DFT results

| Crystal | Space group | System | Method | Remark | Result | experimental value |
|---|---|---|---|---|---|---|
| PbSnSbH | Amm2 | - | DFT (LDA) | - | lowest Γ-point phonon frequency excluding acoustic modes (imaginary reported as negative) -27.45 cm⁻¹ | - |
| CdSc2Si2O8 | P-3c1 | - | DFT-PBE | - | formation energy from the elements -2.76 eV/atom | - |
| orthorhombic silicon(IV) oxide (SiO₂) | Cmcm, #63 | - | AM05 | - | volume per atom 18.2 Å^3/atom | SiO2 (P3121): volume = 12.58 Å³/atom (diffraction) |
| monoclinic Ge₃Si₂C | Cm, #8 | - | PBE+rVV10L | doubtful: the cell's symmetry or starting geometry may have kept it from a lower structure | average DOS within approximately ±0.4 eV of the Fermi level 0.110 states/eV per atom | - |
| hexagonal W₂BSi | P6̄m2, #187 | - | DFT-PBEsol | - | volume per atom 12.9 Å^3/atom | - |
| rhombohedral ordered Ge₀.₅Sn₀.₅BrI | R3m, #160 | uniaxial [11̄00] strain of +1.2% | rev-vdW-DF2 | - | electron band mass 0.36 m_e | - |
| tetragonal Ba₃Mg₂Bi₃ | P4̄m2, #115 | at 4.5 gigapascals | DFT-PBE | doubtful: the average over energy may be far from the value at the Fermi level itself, and can even change the other way | average DOS within approximately ±0.2 eV of the Fermi level 0.348 states/eV per atom | - |
| tetragonal ZrPdPb₂ | P4/nmm, #129 | - | DFT-PBEsol | - | mass density 11.58 g/cm³; mean nearest-neighbor separation 2.924 Å; lattice parameter along the a axis 4.406 Å; c lattice constant 9.040 Å; average of the 12 shortest interatomic distances from the Pd site 2.961 Å | - |
| tetragonal KSnO₃ | P4mm, #99 | - | SevenNet-0 (machine-learned potential) | - | volume per atom 17.5 Å^3/atom | - |
| orthorhombic LuVO₃ | Imma, #74 | - | DFT-PBE | - | average DOS within approximately ±0.2 eV of the Fermi level 0.528 states/eV per atom; spin polarisation near the Fermi level 99.89 %; largest local spin magnetic moment μ_spin 1.792 μ_B | LuVO3 (distorted perovskite, Pnma): ordered moment = 1.18 μB (for V, 4.2 K, neutron diffraction) |
| tetragonal Na₂Sn₂O₅ | P4/mmm, #123 | - | SevenNet-l3i5 (machine-learned potential) | doubtful: the cell is unstable against strain in DFT | elastic stiffness coefficient c11 139.8 GPa; elastic stiffness coefficient c12 175.6 GPa; elastic stiffness coefficient c13 41.57 GPa; elastic stiffness coefficient c33 111.1 GPa; elastic stiffness coefficient c44 22.90 GPa | - |
| TiCoGe | P-62m | - | DFT-PBEsol | - | average DOS within approximately ±0.2 eV of the Fermi level 0.812 states/eV per atom; spin polarisation near the Fermi level 5.88 %; largest local spin magnetic moment μ_spin 0.130 μ_B | - |
| GeSi7 | R3m | -4.5% biaxial strain in the (0001) plane | DFT (LDA) | - | volume per atom 18.7 Å^3/atom | - |
| Nb2Mo3 | C2/m | +2% uniaxial strain along [100], other dimensions held | DFT-r2SCAN | - | average DOS within approximately ±0.2 eV of the Fermi level 0.539 states/eV per atom; ΔE vs. the undeformed cell 6.228 meV/atom; longitudinal stress in uniaxial tension (+) or compression (−) 5.961 GPa | - |
| rhombohedral SrMgOS | R3m, #160 | at 8 gigapascals | DFT-PBE | - | volume per atom 16.4 Å^3/atom | - |
| tetragonal ordered ZnS₀.₄Se₀.₄Te₀.₂ | I4̄m2, #119 | - | DFT-r2SCAN | - | electron band mass 0.14 m_e | - |
| orthorhombic FeCoSb₂O₈ | Imm2, #44 | - | PBE+U | - | volume per atom 11.3 Å^3/atom | - |
| ferruccite (sodium borofluoride) | Cmcm, #63 | biaxially strained by +1% in the (100) plane | RPBE | - | volume per atom 13.5 Å^3/atom | unstrained NaBF4 (Cmcm): volume = 12.11 Å³/atom (diffraction) |
| TiPt2NiSi4 | Pm | +1.5% uniaxial strain along [010] | DFT-PBE | - | theoretical E_g 0.00 eV | - |
| LuScTa2O8 | P2 | - | DFT-PBE | doubtful | reciprocal of the direction-averaged inverse hole effective mass 2.232 m_e | - |
| tetragonal Ga₂O₂Se | I4/mmm, #139 | - | DFT-PBE | - | volume per atom 13.9 Å^3/atom | - |
| SnPb3Se2Te2 | C2/m | - | MACE-MPA-0 (machine-learned potential) | - | Voigt–Reuss–Hill shear modulus 20.22 GPa; modulus of elasticity (Hill average) 51.83 GPa | - |
| Sr2TiNbO6 | P4/mmm | +1% uniaxial strain along [100] | DFT-PBE | - | average DOS within approximately ±0.2 eV of the Fermi level 0.206 states/eV per atom; ΔE vs. the undeformed cell 1.027 meV/atom; longitudinal stress in uniaxial tension (+) or compression (−) 2.781 GPa | - |
| Li2BiCl5 | I4/m | - | DFT (LDA) | - | lattice parameter along the a axis 8.142 Å; c lattice constant 5.470 Å; mass density 3.665 g/cm³; mean nearest-neighbor separation 2.393 Å | - |
| rhombohedral ordered Hf₀.₂Zr₀.₈Se₂ | R3̄m, #166 | - | DFT-PBE | - | volume per atom 23.7 Å^3/atom | - |
| CdAl2Se4 | Fd-3m | - | DFT (LDA) | - | theoretical E_g 1.52 eV | CdAl2Se4 (I-4): band gap = 3.07 eV (single crystal, 85 K, transmittance and reflectance) |
| hexagonal Zr₃Pt | P6₃/mmc, #194 | - | MACE-MPA-0 (machine-learned potential) | - | volume per atom 20.5 Å^3/atom | - |
| AlSb | F-43m | - | SevenNet-l3i5 (machine-learned potential) | - | Voigt–Reuss–Hill shear modulus 16.29 GPa; modulus of elasticity (Hill average) 43.71 GPa; elastic stiffness coefficient c11 61.77 GPa; elastic stiffness coefficient c12 38.25 GPa; elastic stiffness coefficient c44 20.25 GPa; ν (Hill average) 0.342 | shear modulus = 31.1 GPa (zincblende, isotropic polycrystal average), Young's modulus = 83 GPa (polycrystal, 298 K), C11 = 89.39 GPa (sphalerite, 300 K, ultrasonic wave propagation), C12 = 44.27 GPa (single crystal, 300 K), C44 = 41.55 GPa (sphalerite, 300 K, ultrasonic wave propagation), Poisson's ratio = 0.33 (zincblende) |
| pyrochlore lutetium hafnate | Fd3̄m, #227 | - | DFT-PBE | - | theoretical E_g 2.53 eV | - |
| tetragonal NaSb | P4/mmm, #123 | - | DFT-PBEsol | - | lowest Γ-point phonon frequency excluding acoustic modes (imaginary reported as negative) 114.2 cm⁻¹ | - |
| tetragonal SrCaPbTiO₆ | I4̄, #82 | biaxially strained by -1.5% in the (001) plane | DFT-PBEsol | - | ΔE vs. the undeformed cell 4.634 meV/atom; mean in-plane stress σ_∥ (positive = tensile) -3.991 GPa | - |
| CaSc2Ge2 | P4mm | on the lattice of CaSc2Si2 | DFT-PBEsol | - | mean nearest-neighbor separation 2.672 Å; average Ge-site bond length (first coordination sphere) 2.697 Å | - |